{"formula": "La2FeIr2", "sg": "Immm, orthorhombic", "xc": "r2SCAN", "ΔH_f [eV per atom]": -0.58}
{"formula": "Pd2GeSi", "sg": "P21/m, monoclinic", "xc": "r2SCAN", "reflectance trough wavelength [nm]": 720, "dip reflectance [%]": 50}
{"formula": "MnIr4Al3", "sg": "Pmmm", "xc": "r2SCAN", "ΔH_f [eV per atom]": -0.91}
{"formula": "monoclinic HfO2", "sg": "P21/c", "xc": "r2SCAN", "K/G": 2.00, "v_l [km s⁻¹]": 5.84, "transverse sound velocity [km s⁻¹]": 3.20, "average sound velocity [km s⁻¹]": 3.56, "Debye temperature [K]": 470, "minimum phonon thermal conductivity [W m⁻¹ K⁻¹]": 1.3, "experiment": "Debye temperature 484 K (polycrystal, from elastic constants, from sonic-resonance elastic moduli)"}
{"formula": "PdCu2Au9", "sg": "P4/mmm, tetragonal", "xc": "r2SCAN", "4d-projected local density of states at the Fermi level per eV per palladium atom": 0.25, "3d-projected local density of states at the Fermi level per eV per copper atom": 0.072, "5d-projected local density of states at the Fermi level per eV per gold atom": 0.084}
{"formula": "SrPbCl4", "sg": "I41/amd, tetragonal", "xc": "r2SCAN+rVV10", "Pb 6s electron count per atom (filled states)": 2.0, "centre of gravity of the occupied Pb 6s states with respect to the top of the valence band [eV]": -5.65, "Pb 6p electron count per atom (filled states)": 1.2, "Cl 3p electron count per atom (filled states)": 5.6, "centre of gravity of the occupied Cl 3p states with respect to the top of the valence band [eV]": -1.49}
{"formula": "CsAcCdTe3", "sg": "Cmcm, orthorhombic", "xc": "r2SCAN+rVV10", "d_NN(Cd–Te) [Å]": 2.81, "d_NN(Ac–Te) [Å]": 3.31, "d_NN(Cs–Te) [Å]": 3.83}
{"formula": "C8H6BrIN2O3", "sg": "P-1", "xc": "r2SCAN+rVV10", "average Bader volume per C atom [Å3]": 9.3, "average Bader volume per H atom [Å3]": 5.9, "average Bader volume per O atom [Å3]": 16.4, "average Bader volume per N atom [Å3]": 10.4, "average Bader volume per I atom [Å3]": 41.5, "average Bader volume per Br atom [Å3]": 34.8}
{"formula": "Ta5Mo2", "sg": "C2/m, monoclinic", "xc": "r2SCAN", "plasma frequency ω_p [eV]": 6.03, "RMS Fermi velocity [×10⁵ m/s]": 5.49, "ρ·λ [×10⁻¹⁶ Ω m²]": 7.81, "smallest principal plasma frequency [eV]": 4.60, "plasma frequency along the direction where it is highest [eV]": 7.32, "ρλ along the most favorable axis [×10⁻¹⁶ Ω m²]": 5.16}
{"formula": "CaAgAu4In2", "sg": "R-3m, rhombohedral", "xc": "r2SCAN", "electronic density of states N(E_F) with SO coupling [per eV per atom]": 0.37}
{"formula": "RbBa2ReO6", "sg": "P21/c, monoclinic", "xc": "r2SCAN", "Rb 4p electron count per atom (filled states)": 5.9, "centre of gravity of the occupied Rb 4p states with respect to the top of the valence band [eV]": -9.30, "Ba 5p electron count per atom (filled states)": 5.9, "centre of gravity of the occupied Ba 5p states with respect to the top of the valence band [eV]": -10.77, "Re 5d electron count per atom (filled states)": 3.8, "centre of gravity of the occupied Re 5d states with respect to the top of the valence band [eV]": -4.51}
{"formula": "Ti2Zn3", "sg": "I4/mmm", "xc": "r2SCAN", "3d-projected local density of states at the Fermi level per eV per titanium atom": 0.70, "3d-projected local density of states at the Fermi level per eV per zinc atom": 0.011}
{"formula": "C8H10MnN4O6", "sg": "P21/c, monoclinic", "xc": "r2SCAN+rVV10", "Θ_CW [K]": -1.4}
{"formula": "SrMgPdGe2", "sg": "I-4m2", "xc": "r2SCAN", "plasma frequency ω_p [eV]": 4.36, "RMS Fermi velocity [×10⁵ m/s]": 7.11, "ρ·λ [×10⁻¹⁶ Ω m²]": 19.1, "smallest principal plasma frequency [eV]": 4.17, "plasma frequency along the direction where it is highest [eV]": 4.46, "ρλ along the most favorable axis [×10⁻¹⁶ Ω m²]": 18.7}
{"formula": "Ga2TiO5", "sg": "P21, monoclinic", "xc": "r2SCAN shifted to the HSE06 gap", "n(0)": 2.00, "electronic part of the relative permittivity (ε_el)": 3.99, "index of refraction n for 589 nm light": 2.04, "optical birefringence (λ → ∞)": 0.034, "birefringence Δn at 589 nm": 0.037, "Abbe value": 32}
{"formula": "LaRh2In4", "sg": "Pnma, orthorhombic", "xc": "r2SCAN", "d_NN(Rh–In) [Å]": 2.71, "d_NN(La–In) [Å]": 3.26}
{"formula": "Cd2GeBr6", "sg": "P-31m", "xc": "r2SCAN+rVV10", "centre of gravity of the occupied Br 4p states with respect to the top of the valence band [eV]": -2.41}
{"formula": "HfTaFe", "sg": "I4mm, tetragonal", "xc": "r2SCAN", "avg. Bader charge (Hf) [e]": 1.02, "avg. Bader charge (Ta) [e]": 0.00, "avg. Bader charge (Fe) [e]": -1.02}
{"formula": "Cs6H2Br3Cl", "sg": "C2/m, monoclinic", "xc": "r2SCAN+rVV10", "energy spacing of the two uppermost valence bands [eV]": 0.00}
{"formula": "Mg3TaPt4", "sg": "P4/mmm", "xc": "r2SCAN", "d_NN(Mg–Pt) [Å]": 2.73, "d_NN(Ta–Pt) [Å]": 2.80}
{"formula": "Y5Ru4Cu", "sg": "P4/mmm, tetragonal", "xc": "r2SCAN", "principal component of the electric field gradient at the copper site [×10²¹ V/m²]": -2.63, "asymmetry parameter of the electric field gradient at Cu": 0.00, "magnitude of the Cu quadrupole coupling constant [MHz]": 14.0, "highest nuclear quadrupole resonance frequency of copper [MHz]": 6.99}
{"formula": "Co3Ga", "sg": "Pmmn, orthorhombic", "xc": "r2SCAN", "magnetic moment at the Ga site [μB]": -0.06}
{"formula": "Sr2RhHfO6", "sg": "C2/m, monoclinic", "xc": "r2SCAN", "Rh 4d electron count per atom (filled states)": 6.9, "mean energy of the filled rhodium 4d states measured from the Fermi level [eV]": -3.47, "Hf 5d electron count per atom (filled states)": 1.9, "mean energy of the filled hafnium 5d states measured from the Fermi level [eV]": -4.18, "O 2p electron count per atom (filled states)": 5.0, "mean energy of the filled oxygen 2p states measured from the Fermi level [eV]": -3.32}
{"formula": "Sr2FeInO5", "sg": "Cmc21, orthorhombic", "xc": "r2SCAN+U", "C44 [GPa]": 55.2, "C55 [GPa]": 52.4, "C66 [GPa]": 66.2}